First-principles data

According to PBEsol0, germanium(II) sulfide in R3m, #160 (uniaxial strain ε = -1% along [0001]) (remark: doubtful: the step to a band edge, which was taken from another method's bands, may not hold here) has a calculated energy band gap of 0.68 eV. As measured, unstrained GeS (orthorhombic layered, Pnma) has a band gap of 1.69 eV (80 K, optical absorption).

At the HSE06 level, In₂AlN₃ in Cmc2₁, #36 (uniaxial strain ε = -3% along [010]) shows a calculated energy band gap of 2.04 eV.

According to PBEsol, FeCoSi₄ in R3̄m, #166 (uniaxial strain ε = -2.4% along [11̄00]) has a calculated energy band gap of 0.00 eV.

According to r2SCAN, YAg₄In in F4̄3m, #216 has a calculated energy band gap of 0.00 eV.

At the HSE06 level, zinc blende gallium bismide shows a calculated energy band gap of 0.00 eV.

At the PBE+rVV10L level, TaAsF in P3m1, #156 (constrained to the TaPF lattice) shows a calculated energy band gap of 0.00 eV.

According to r2SCAN, TaW₃Ge₂Si₆ in Cm, #8 has a calculated energy band gap of 0.00 eV.

According to PBE, HfTa₃O₈ in Pmmm, #47 has a calculated energy band gap of 0.00 eV.

At the PBEsol level, Ag2Nb3S6Te in Amm2 (+1.5% biaxial strain in the (001) plane) shows a calculated energy band gap of 0.00 eV.

At the PBE level, Sr3Hg in Fm-3m (on the lattice of Sr3In) shows a calculated energy band gap of 0.00 eV.

At the AM05 level, Hf₂Au in I4/mmm, #139 (constrained to the Hf₂Cu lattice) shows a calculated energy band gap of 0.00 eV.

At the LDA level, Zn₅S₃SeTe in R3m, #160 shows a calculated energy band gap of 0.20 eV.